Q: What does PBE+U give for Cr2CaB2O7 in R-3c?
A: The volume is 15 Å³/atom.

Q: What does GFN1-xTB (tight binding) give for carbon (C) in R-3m (+0.5% strain applied along the [11-20] axis)?
A: The theoretical band gap is 0.0 eV.
When unstrained C (phase not stated) is measured, the band gap is 5.5 eV (293 K, insulating carbon).

Task: estimate the DFT-PBEsol result for WC-type NbN in P-6m2.
Answer: bulk modulus 339 GPa
As measured, NbN (hexagonal epsilon-NbN, P63/mmc) has a bulk modulus of 360 GPa (powder, synchrotron XRD in diamond-anvil cell).

Task: estimate the DFT-r2SCAN result for ordered Ga0.5Al0.5Bi in P-4m2.
Answer: volume 32 Å³/atom

Task: estimate the DFT-r2SCAN result for InHg in R-3m (biaxial ε∥ = -1.2%, (0001) plane) (remark: doubtful: the k-mesh, or the interpolation on it, may be too coarse).
Answer: energy relative to the unstrained cell 0.737 meV/atom and mean in-plane stress, positive in tension -0.585 GPa

Q: What does RPBE give for indium(III) phosphide (InP) in P-6m2?
A: The volume is 23 Å³/atom.
In the lab, InP (F-43m) shows a volume of 25.03 Å³/atom (diffraction).

Q: What does LAK give for GaAlN2 in P3m1 (-1% uniaxial strain along [1-100])?
A: The theoretical band gap is 3.6 eV.

Q: What does GW (G₀W₀@LDA) give for rutile stannic oxide in P4_2/mnm?
A: The theoretical smallest direct gap is 2.175 eV.
Experiment gives SnO2 (P42/mnm) a band gap of 3.5 eV (rutile).

Task: estimate the MACE-MPA-0 (machine-learned potential) result for ordered PbS0.25Se0.5Te0.25 in Pmm2 (remark: without LO-TO splitting).
Answer: top optical phonon 185 cm-1

Q: What does DFT-PBEsol give for In7Au4Sb in Amm2 (pressurized to 3 GPa)?
A: The density of states within about 0.4 eV of the Fermi level is 0.314 states/eV per atom.

Q: What does DFT-PBE give for ordered LaW0.5Mo0.5N3 in Pmm2 (-2.4% strain applied along the [010] axis)?
A: The lattice constant a is 3.906 Å, the lattice constant b is 7.602 Å, the lattice constant c is 4.702 Å, the density is 7.632 g/cm³, the mean distance to the nearest neighbour is 2.015 Å and the shortest distance from N to its first shell of neighbours is 1.777 Å.

Q: What does DFT-r2SCAN give for ordered CaTi0.5Zr0.5O3 in P4/mmm?
A: The elastic constant C33 is 354.6 GPa and the elastic constant C44 is 81.74 GPa.

Task: estimate the GW (G₀W₀@PBE) result for Mg3S2Se in P-3m1 (+1% biaxial strain in the (11-20) plane).
Answer: theoretical smallest direct gap 4.085 eV

Q: What does PET-OMAD-S (machine-learned potential) give for ZnRe2 in I4/mmm?
A: The lowest optical phonon at the zone centre (negative if imaginary) is 180.2 cm⁻¹.

Task: estimate the r2SCAN+rVV10 result for MoRb3I6 in Fm-3m (pressurized to 15 GPa).
Answer: largest spin moment on one atom 2.351 μB

Q: What does DFT-PBEsol give for a two-dimensional crystal of aluminum antimonide (AlSb) (+0.75% in-plane uniaxial strain perpendicular to the shortest lattice vector)?
A: The lowest optical phonon at the zone centre (negative if imaginary) is 52.29 cm⁻¹.

Task: estimate the DFT-PBE result for a two-dimensional crystal of ordered Hf0.5Zr0.5S2 (+2.4% uniaxial strain along the shortest lattice vector).
Answer: energy relative to the unstrained cell 4.975 meV/atom and uniaxial stress, positive in tension 1.684 N/m

Q: What does PET-OMat-S (machine-learned potential) give for SnGe2Te3 in Cm?
A: The volume is 30 Å³/atom.

Q: What does revTPSS give for LaSbRu2O6 in R3?
A: The density of states within about 0.2 eV of the Fermi level is 0.640 states/eV per atom.

Task: estimate the DFT-PBEsol result for CuAuRb6O2 in P-6m2 (remark: doubtful).
Answer: hole mass (harmonic mean over directions) 4.073 m_e

Task: estimate the MACE-MPA-0 (machine-learned potential) result for cubic perovskite lead metastannate.
Answer: volume 14 Å³/atom
When PbSnO3 (Fd-3m) is measured, the volume is 15.39 Å³/atom (diffraction).

Q: What does DFT-PBEsol give for AgLiF2 in R-3m?
A: The lattice constant a is 2.952 Å, the lattice constant c is 18.63 Å, the density is 5.412 g/cm³ and the mean distance to the nearest neighbour is 2.017 Å.

Q: What does DFT-PBE give for CsSnBrCl2 in P4/mmm?
A: The mean electron mass is 0.14 m_e.

Q: What does r2SCAN0 give for ScNbO4 in P-4m2?
A: The theoretical smallest direct gap is 4.665 eV.
In experiments on ScNbO4 (monoclinic wolframite-type, P2/c), the band gap is 4.8 eV (powder, UV-vis diffuse reflectance).